compound, symmetry, system, experiment, functional, remark, V/N [Å³/atom]
Cs2ClBr, P4/mmm, -, -, PET-MAD-S 1.6 (machine-learned potential), -, 37.8
BN2Sc, "P3m1, trigonal", -, -, PET-OMat-S (machine-learned potential), -, 10.1
grattarolaite (Fe3O7P), -, -2.4% biaxial strain in the (0001) plane, unstrained Fe3O7P (R3m): volume = 11.54 Å³/atom (diffraction), DFT (PBE), not the ground state, 12.0
C6Cr3NbTa2, "Pmmm, orthorhombic", -0.75% uniaxial strain along [010], -, PET-OMat-S (machine-learned potential), -, 10.2
MoNTa, "P4/nmm, tetragonal", -, volume = 12.34 Å³/atom (diffraction), DFT (PBE), -, 12.4
MoSTaTe3, "P3m1, trigonal", -3.6% uniaxial strain along [1-100], -, rev-vdW-DF2, -, 23.7
Al4Co2Ti, "Cm, monoclinic", -, -, DFT (PBEsol), -, 13.3
Mg2SeTe, "P-6m2, hexagonal", -, -, PET-OMat-S (machine-learned potential), -, 23.9
BaCaTi2O6, Fm-3m, +3% biaxial strain in the (110) plane, -, PET-OMAD-S (machine-learned potential), -, 12.5
GeHf5N8, "Pm, monoclinic", -, -, DFT-LDA, -, 14.8
1T-palladium ditelluride, -, -, "volume = 23.90 Å³/atom (113 K, diffraction)", DFT-LDA, -, 23.5
Ba3OP2Zn, "P4/mmm, tetragonal", -, -, PBEsol+U, -, 30.0